DFT results

1. hexagonal BN: QSGW with the vertex Eg (QSGW with vertex corrections) 6.81 eV, Eg^dir (QSGW + vertex) 7.32 eV [measured: optical gap = 5.9 eV (hexagonal (hBN), electron energy loss spectroscopy); BN (hexagonal (layered), P63/mmc): smallest direct gap = 6.42 eV (film, 300 K, photocurrent excitation spectroscopy)]
2. B2 TlCl: QSGW with the vertex Eg (QSGW with vertex corrections) 3.92 eV, Eg^dir (QSGW + vertex) 3.92 eV [measured: band gap = 3.2 eV (single crystal, luminescence excitation spectra), smallest direct gap = 3.41 eV (CsCl structure, 4.2 K, X6+ to X6-)]